Calculated properties

cubic Xe (xenon) (Im-3m), +2.4% [001]/[110] shear strain / DSH / theoretical lowest direct band-gap energy E_dir: 10.26 eV; vs experiment: unstrained Xe (solid, Fm-3m): band gap 9.28 eV (exciton absorption spectrum)
triclinic As4SO7 (P-1), 1.5 GPa / r2SCAN+rVV10 / theoretical lowest direct band-gap energy E_dir: 3.220 eV
In2AlGa2P4As (Cm), +2.4% uniaxial strain along [100] / r2SCAN / theoretical lowest direct band-gap energy E_dir: 1.389 eV
monoclinic WAlO4 (C2/m), -1.2% biaxial strain parallel to (001) / vdW-DF / theoretical lowest direct band-gap energy E_dir: 1.195 eV
CH3Cl (Cmc21), at 1.5 GPa / optB88-vdW / theoretical lowest direct band-gap energy E_dir: 5.508 eV
Li2MgZnN2 (R3m) / LDA / theoretical lowest direct band-gap energy E_dir: 1.504 eV
tetragonal TiSnS4 (P-4m2) / PBEsol / theoretical lowest direct band-gap energy E_dir: 0.287 eV
rhombohedral CuInHf2O6 (R3) / evGW0@r2SCAN / theoretical lowest direct band-gap energy E_dir: 2.874 eV
rhombohedral ordered SbScSe1.5Te1.5 (R3m), (0001) biaxial strain, ε∥ = -1.5%, ε⊥ = 0 / HSE06+D3 / theoretical lowest direct band-gap energy E_dir: 0.998 eV / E_strain: 4.642 meV per atom / avg. in-plane stress (+ = tension): -1.778 GPa
monoclinic ordered Sc0.5Ga0.5N (Cm) / B3LYP / theoretical lowest direct band-gap energy E_dir: 2.450 eV
tetragonal BaGe2As2 (P42mc) / B1WC / theoretical lowest direct band-gap energy E_dir: 1.069 eV
tetragonal ordered Mg0.25Zn0.5Hg0.25S (I-4) / GW (G₀W₀@HSE06) / theoretical lowest direct band-gap energy E_dir: 3.080 eV
orthorhombic Nb2O5 (niobium pentoxide) (Pnma) / HSE06 / theoretical lowest direct band-gap energy E_dir: 4.442 eV / median of the optical transition energies: 8.543 eV; vs experiment: Nb2O5 (orthorhombic, Pbam): band gap 3.5 eV
triclinic C10H8N2S (P-1), 3 GPa / TM / theoretical lowest direct band-gap energy E_dir: 3.115 eV
C8O4Te2 (Pnnm), +1% biaxial strain in the (001) plane / vdW-DF3-opt1 / theoretical lowest direct band-gap energy E_dir: 0.878 eV
hexagonal Na2CO3 (sodium carbonate) (P63/mmc), (0001) biaxial strain, ε∥ = -1.5%, ε⊥ = 0 / PBEsol / theoretical lowest direct band-gap energy E_dir: 3.245 eV
K2TeBr4I2 (C2/m) / HSEsol / theoretical lowest direct band-gap energy E_dir: 2.754 eV
tetragonal ordered Cs0.25K0.25Na0.5CdP (I4mm) / r2SCAN / theoretical lowest direct band-gap energy E_dir: 0.688 eV
monoclinic C4H12Al2B12Cl12 (P21/c), 3 GPa / vdW-DF-cx / theoretical lowest direct band-gap energy E_dir: 3.033 eV
cubic HgCl2 (mercuric chloride) (Fm-3m) / HSE06+D3 / theoretical lowest direct band-gap energy E_dir: 2.242 eV; vs experiment: HgCl2 (Pnma): optical gap 4.45 eV (300 K, optical absorption edge)
sellaite (magnesium fluoride), +1% biaxial strain parallel to (110) / HSE06 / theoretical lowest direct band-gap energy E_dir: 9.343 eV; vs experiment: unstrained MgF2 (P42/mnm): band gap 12.2 eV
hexagonal LiBiO2 (P63/mmc) / LDA+U / theoretical lowest direct band-gap energy E_dir: 2.253 eV
H6SeSBr2 (R3m), +0.5% biaxial strain in the (0001) plane / rev-vdW-DF2 / theoretical lowest direct band-gap energy E_dir: 4.135 eV
monoclinic Cu4AlGa2BS8 (C2), -1.5% biaxial strain parallel to (001) / r2SCAN / theoretical lowest direct band-gap energy E_dir: 1.902 eV